DFT results

At the PBEsol level, Ag2ScGaS4 (I-42m) (remark: without LO-TO splitting) shows a highest phonon wavenumber at q = 0 (without LO–TO splitting) of 343 cm-1.
According to rVV10, C4H6 (C2/m) (-0.75% biaxial strain in the (001) plane) has a hole eff. mass (directional harmonic avg.) of 1.261 m₀, a strain energy of 0.062 meV atom⁻¹ and an average in-plane normal stress (+ tensile, − compressive) of -0.152 GPa.
In experiments on N2 (Pa-3), the optical gap is 8.5 eV (film, 6 K, VUV absorption). According to DD-RSH-CAM, α-N (Pa-3) (-1.2% uniaxial strain along [110]) has a theoretical electronic band gap of 14.95 eV.
At the MACE-MPA-0 (machine-learned potential) level, Co2Cu7Sn3 (Imm2) shows a Hill shear modulus of 41.47 GPa, a Young's modulus (Voigt–Reuss–Hill average) of 112.1 GPa, a Poisson's ratio νH in the Hill approximation of 0.352, a longitudinal wave velocity of the polycrystalline aggregate of 4.456 km s⁻¹, a transverse wave speed cT in a polycrystalline solid of 2.131 km s⁻¹ and a Debye temperature from elastic wave velocities of 296.6 K.
At the PBEsol level, Tl2PBi (I-42d) shows a ΔEf of 0.22 eV atom⁻¹.
At the HSE06 level, P4N6O (Pnnm) shows a volume of 13.0 Å³ per atom.
According to HSE06, CrFeB4 (P6/mmm) (remark: doubtful: it relaxed to a cell whose proportions differ from the given one's by over 8%) has a theoretical electronic band gap of 0.00 eV.
According to LDA+U, SrNi2In2 (C2/m) has an average DOS within approximately ±0.2 eV of the Fermi level of 0.645 states/eV per atom.
According to LDA, ordered Zr0.5Ti0.5Co (Fm-3m) has a net magnetic moment μ of 0.00 Bohr magnetons per atom.
At the HSE06 level, radium oxide (RaO) (P63/mmc) shows a volume of 22.5 Å³ per atom.
According to r2SCAN, FePt2Ga (I4/mmm) (ε_[001] = +2%, uniaxial) has a theoretical electronic band gap of 0.00 eV.
At the rSCAN level, Pd2B (Pnnm) (at 4 GPa) shows a theoretical electronic band gap of 0.00 eV.
According to PBEsol, NdNi4Cu (Cmmm) (biaxially strained by +0.75% in the (001) plane) has a maximum atom-resolved spin moment of 2.920 μB and an average in-plane normal stress (+ tensile, − compressive) of 1.786 GPa.
According to PBEsol, Ti4Co3IrAs4 (P-43m) has a theoretical min. direct gap of 1.001 eV.
At the SCAN+rVV10 level, Ni2CuSn (P4/mmm) shows an average DOS within approximately ±0.2 eV of the Fermi level of 0.507 states/eV per atom and an average band velocity magnitude at EF of 4.965 10⁵ m/s.
According to r2SCAN, TiZr7 (Immm) has a volume of 22.4 Å³ per atom.
At the r2SCAN+rVV10 level, Mo2SbTe3 (P-3m1) (remark: doubtful: two programs disagree under rev-vdW-DF2) shows a ΔEf of 0.16 eV atom⁻¹.
According to rev-vdW-DF2, C7H6N4Se (P-1) has a theoretical min. direct gap of 1.919 eV.
According to r2SCAN-L, Cl (C2/m) (remark: doubtful) has a hole eff. mass (directional harmonic avg.) of 1.301 m₀.
According to r2SCAN, CoPtNiSi3 (Pmm2) (ε_[100] = -1.2%, uniaxial) has an average DOS within approximately ±0.2 eV of the Fermi level of 0.518 states/eV per atom, a strain energy of 0.277 meV atom⁻¹ and a stress along the uniaxial loading direction (positive for tension) of -0.550 GPa.
At the PET-OMat-S (machine-learned potential) level, In4HgTe3 (P2/c) shows a ΔEf of -0.24 eV atom⁻¹.
At the rVV10 level, HfSnPt2S8 (P2/m) (biaxially strained by +1% in the (001) plane) shows an average DOS within approximately ±0.4 eV of the Fermi level of 0.202 states/eV per atom, a strain energy of 2.047 meV atom⁻¹ and an average in-plane normal stress (+ tensile, − compressive) of 1.608 GPa.
According to PET-OMat-S (machine-learned potential), ordered Si0.5Ge0.4Sn0.1 (Imm2) (under 4 GPa pressure) has a volume of 21.9 Å³ per atom.
According to r2SCAN, Ir2Co5 (R-3m) (biaxially strained by +0.75% in the (0001) plane) has a net magnetic moment μ of 1.53 Bohr magnetons per atom.
According to PBEsol, CaInZnSi2 (I-4m2) has an average DOS within approximately ±0.2 eV of the Fermi level of 0.326 states/eV per atom.
According to GW (G0W0 from r2SCAN), Mg4Sn3S7 (Imm2) (under 1 GPa pressure) has a theoretical min. direct gap of 1.098 eV.
At the SevenNet-l3i5 (machine-learned potential) level, LaCdPS (R-3m) (+3.6% shear strain between [0001] and [1-100]) shows a strain energy of 2.296 meV atom⁻¹ and a shearing stress (τ) of 0.834 GPa.
At the HSE06 level, HgMoIr2 (P4/mmm) shows a theoretical electronic band gap of 0.00 eV.
At the MACE-MPA-0 (machine-learned potential) level, TiNi6Sb (P4/mmm) shows a Hill shear modulus of 81.61 GPa, a Young's modulus (Voigt–Reuss–Hill average) of 211.4 GPa, a C11 of 272.8 GPa, a C12 of 127.0 GPa, a C13 of 127.2 GPa and a C33 of 240.5 GPa.
At the HSE06+D3 level, P2TeO8 (C2/m) shows an average first-shell bond length around the O site of 1.525 Å.
According to PBEsol, Ba2CuAgSb2 (P-6m2) (+2% uniaxial strain along [11-20], other dimensions held) has a strain energy of 3.271 meV atom⁻¹ and a stress along the uniaxial loading direction (positive for tension) of 1.937 GPa.
At the PBEsol level, Ca3Ag3SbP2 (P-6) shows a ΔEf of -0.75 eV atom⁻¹.